Simulation summary

CoSe$_2$ in Pbca
functional: a Pourbaix diagram (r²SCAN, with tabulated energies of ions and oxides)
maximum fraction of atoms other than O and H dissolved or released as gas at pH 0 between −0.2 and 0.2 V: 100 %
Pilling–Bedworth ratio for the O-containing solids formed at the material's least stable point from −0.2 to 0.2 V at pH 0: 0.00
largest thermodynamic driving force for aqueous decomposition at pH 0 over the −0.2 to 0.2 V potential window: 0.24 eV atom⁻¹

CoAs$_2$ in Pa$\bar{3}$
functional: a Pourbaix diagram (r²SCAN, with tabulated energies of ions and oxides)
maximum fraction of atoms other than O and H dissolved or released as gas at pH 0 between −0.2 and 0.2 V: 100 %
Pilling–Bedworth ratio for the O-containing solids formed at the material's least stable point from −0.2 to 0.2 V at pH 0: 0.00
largest thermodynamic driving force for aqueous decomposition at pH 0 over the −0.2 to 0.2 V potential window: 0.66 eV atom⁻¹

pyrite-type CoTe$_2$
functional: a Pourbaix diagram (r²SCAN, with tabulated energies of ions and oxides)
maximum fraction of atoms other than O and H dissolved or released as gas at pH 0 between −0.2 and 0.2 V: 33 %
Pilling–Bedworth ratio for the O-containing solids formed at the material's least stable point from −0.2 to 0.2 V at pH 0: 0.00
largest thermodynamic driving force for aqueous decomposition at pH 0 over the −0.2 to 0.2 V potential window: 0.32 eV atom⁻¹